Simulation summary

LiB2PS2 (I-4m2)
functional: r2SCAN+rVV10
shear modulus G: 54 GPa
elastic modulus: 137 GPa

RbInW₂O₈ (rubidium indium tungsten oxide) (P3̄m1)
functional: r2SCAN+U, scaled to measurement
r2SCAN+U photon energy of the ²E_g → ⁴A_2g line of tetravalent manganese: 1.73 eV

cubic zirconium oxide (Fm3̄m)
functional: hybrid DFT (HSE06)
calculated E_gap: 5.0 eV
experiment: band gap 5.8 eV (cubic fluorite, indirect)

ClGd₂HO₃ (Pm)
functional: DFT (r2SCAN)
V/N: 14 Å³ per atom

intermetallic PrMg₄Zr (P4/nmm)
functional: DFT (r2SCAN)
enthalpy of formation: 0.0 eV/atom

EuFSi (R3̄m)
functional: DFT (r2SCAN)
remark: the magnetic order is undecided
total magnetic moment per atom: 0.0 μB per atom

intermetallic ZrCu₄Al₈ (I4/mmm)
functional: DFT (r2SCAN)
density: 4.82 g/cm^3
E_coh: 4.02 eV/atom
density of states at the Fermi energy: 0.287 per eV per atom

delafossite CoCuO₂
functional: hybrid DFT (HSE06)
calculated E_gap: 2.5 eV

Hf₂P₃S (P4/nmm)
functional: r2SCAN+rVV10
total magnetic moment per atom: 0.0 μB per atom

C15 LaPt2 (Fd-3m)
functional: DFT (PBE)
density: 14.45 g/cm^3
formation energy with respect to competing phases: 2 meV per atom
E_coh: 6.17 eV/atom
density of states at the Fermi energy: 0.31 per eV per atom

intermetallic MgRhZn₂(112) surface (I4/mmm)
functional: RPBE
DFT (RPBE) adsorption energy for H*: -0.30 eV
CO adsorption energy (RPBE): -1.60 eV
RPBE adsorption energy difference ΔE_H − ΔE_CO: 1.30 eV

Bi₂O₁₃P₄ (C2/c)
functional: G0W0 with spin-orbit coupling
calculated E_gap: 6.5 eV

TaO(AsO4) (P4/n)
functional: DFT (r2SCAN)
shear modulus G: 66 GPa
elastic modulus: 154 GPa

SiC: 4H-SiC with 2 N and 1 H added, and 3 C removed, in charge state +1, structure 0aa223
functional: our DFT code (PBEsol)
E − E_start: -2.24 eV

fergusonite lanthanum orthoniobate
functional: r2SCAN+rVV10
density: 5.94 g/cm^3
formation energy with respect to competing phases: -84 meV per atom
E_coh: 7.20 eV/atom
experiment: density 5.906 g/cm³ (monoclinic, powder, X-ray density, XRD unit cell)

aluminum thallium sulfate (P3̄)
functional: DFT (r2SCAN)
ε_s: 9

B2 cobalt monoaluminide(111) surface, spin-paired calculation
functional: DFT (PBE)
work function: 4.6 eV

half-Heusler BiCuMg (F4̄3m)
functional: DFT (r2SCAN)
total magnetic moment per atom: 0.0 μB per atom

Pb2Sb2O7 (Fd-3m)
functional: DFT (r2SCAN)
V/N: 14 Å³ per atom
experiment: volume 12.78 Å³/atom (diffraction)

Al₂GeTe₄ (R3̄m)
functional: r2SCAN+rVV10
total magnetic moment per atom: 0.0 μB per atom

MoSe2, doped with 10^20.7 cm⁻³ Nb, grown at 1100 °C with anion share 0.6
functional: VASP (PBEsol with hybrid band edges)
log₁₀(p/cm⁻³): 20.70
log₁₀ of the solubility C_sol in cm⁻³: 20.77
supersaturation in energy terms: -0.0432 eV

NaAgH2 (I-42d)
functional: hybrid DFT (HSE06)
calculated direct band gap: 3.94 eV

Ag₂CdIn₂S₅ (silver cadmium indium sulfide) (P2₁)
functional: DFT (r2SCAN)
V/N: 25 Å³ per atom

intermetallic La₃Tl₅(112) surface (Cmcm)
functional: DFT (r2SCAN)
work function: 3.5 eV